Measurements on SrTiO3 (Pm-3m) find a volume of 11.85 Å³/atom (diffraction). monoclinic strontium titanate (P21/m, No. 11) was studied in PBEsol, where its V/N equals 16.2 A^3/atom.
Within PET-OMat-S (machine-learned potential), tetragonal intermetallic AgAuIn4 (I422, No. 97) is found to have a V/N of 23.4 A^3/atom.
Within PBEsol, Ba6Zn6Ge3Sn2Si (P-62m) is found to have a V/N of 27.9 A^3/atom.
Within PET-OMat-S (machine-learned potential), cubic cesium hexabromouranate(IV) (Fm-3m, No. 225) is found to have a V/N of 41.8 A^3/atom.
Within MEAM (force field), monoclinic intermetallic Pt2Ni5 (C2/m, No. 12) is found to have a V/N of 12.1 A^3/atom.
Within HSE06, Mg2Sc2Pd3Pt9 (I4/mmm) is found to have a V/N of 15.4 A^3/atom.
monoclinic In2Al4P3As3 (Cm, No. 8) was studied in r²SCAN, where its V/N equals 23.3 A^3/atom.
Within PET-MAD-S 1.6 (machine-learned potential), PbCd3Se2S2 (Cm) is found to have a V/N of 27.9 A^3/atom.
When Cd2Ta2O7 (Fd-3m) is measured, the volume is 12.71 Å³/atom (diffraction). monoclinic cadmium pyrotantalate (C2/m, No. 12) was studied in r²SCAN, where its V/N equals 15.6 A^3/atom.
Within PBEsol, trigonal CuGa3Ge (copper gallium germanide) (P3121, No. 152) is found to have a V/N of 16.6 A^3/atom.
Within PBEsol, tetragonal CaAgAsO4 (I-4, No. 82) is found to have a V/N of 17.6 A^3/atom.
Within r²SCAN, orthorhombic Rb2PdP2 (rubidium palladium phosphide) (Cmcm, No. 63) is found to have a V/N of 29.0 A^3/atom.
Within r²SCAN, orthorhombic Ca2Ag4SnGe3 (calcium silver tin germanide) (Amm2, No. 38) is found to have a V/N of 21.4 A^3/atom.
Within SevenNet-l3i5 (machine-learned potential), Nb4CoRh3 (Fmm2) is found to have a V/N of 15.8 A^3/atom.
monoclinic intermetallic Ni3AlZn2Ga (C2/m, No. 12) was studied in MACE-MPA-0 (machine-learned potential), where its V/N equals 13.5 A^3/atom.
Within MACE-MPA-0+D3(BJ) (machine-learned potential), triclinic Li2AlGaSeTe3 (P1, No. 1) is found to have a V/N of 27.1 A^3/atom.
Within r²SCAN, monoclinic intermetallic Ta10W (C2/m, No. 12) is found to have a V/N of 17.8 A^3/atom.
tetragonal intermetallic Mg2Y3 (P4/mmm, No. 123) was studied in PET-MAD-S 1.6 (machine-learned potential), where its V/N equals 29.0 A^3/atom.
Within MACE-MPA-0 (machine-learned potential), tetragonal intermetallic Fe2AgAl3 (P4/mmm, No. 123) is found to have a V/N of 13.1 A^3/atom.
Within PBEsol, Hg2SeTe (Pmn21) is found to have a V/N of 31.6 A^3/atom.
HfTe3Se (Ama2) was studied in r²SCAN, where its V/N equals 30.5 A^3/atom.
Within HSE06, monoclinic SrLaO4 (strontium lanthanum oxide) (C2/m, No. 12) is found to have a V/N of 16.8 A^3/atom.
monoclinic Rb6Na2Au4BiSb3 (Cm, No. 8) was studied in HSE06, where its V/N equals 36.0 A^3/atom.
Within PBEsol, Ta3Nb3W4Mo2 (I4/mmm) is found to have a V/N of 16.4 A^3/atom.
When Bi2GeO5 (Cmc21) is measured, the volume is 14.46 Å³/atom (diffraction). Within r²SCAN, orthorhombic Bi2GeO5 (Cmc21, No. 36) is found to have a V/N of 14.7 A^3/atom.
trigonal Sn3Sb2Se6 (P-31m, No. 162) was studied in PBEsol, where its V/N equals 27.9 A^3/atom.
tetragonal CaRh2GaSi (calcium rhodium gallium silicide) (I4mm, No. 107) was studied in r²SCAN, where its V/N equals 17.4 A^3/atom.
tetragonal YbNi2P2 (ytterbium nickel phosphide) (I4/mmm, No. 139) was studied in PBEsol, where its V/N equals 13.4 A^3/atom.
Within r²SCAN, orthorhombic ZnCd3Se4 (zinc cadmium selenide) (Amm2, No. 38) is found to have a V/N of 28.7 A^3/atom.
NaSi6 (Cmcm) was studied in MACE-MPA-0 (machine-learned potential) (remark: doubtful: it relaxed to a cell whose proportions differ from the given one's by over 8%), where its V/N equals 19.4 A^3/atom.
HfMoN (P4/nmm) was studied in MACE-MPA-0 (machine-learned potential), where its V/N equals 13.2 A^3/atom.
orthorhombic SrAl2S2Se2 (Cccm, No. 66) was studied in WC, where its V/N equals 24.5 A^3/atom.